| Crystal | Space group | Theory | Calculated Eg [eV] | experimental value |
|---|---|---|---|---|
| V3W4Mo4 | C2/m, no. 12 | r2SCAN meta-GGA | 0.00 | - |
| CaMg23Zn8S32 | P-42m, no. 111 | r2SCANh | 4.16 | - |
| CdGeSbP | Cc, no. 9 | G0W0 with spin-orbit coupling | 0.68 | - |
| Zn2TaN3 | Pmc21, no. 26 | HSE06 hybrid DFT | 1.91 | Zn2TaN3 (alloy, P63mc): band gap 2.4 eV (film, UV-Vis absorption) |
| Ga7Al24SbN32 | Cm, no. 8 | r2SCANh | 2.81 | - |
| Sc4CSe3 | Cmmm | r2SCAN meta-GGA | 0.00 | - |
| Y3GeO7 | C2221, no. 20 | HSE06 hybrid DFT | 1.64 | - |
| Nb7Al9 | P4/mmm, no. 123 | r2SCAN meta-GGA | 0.00 | - |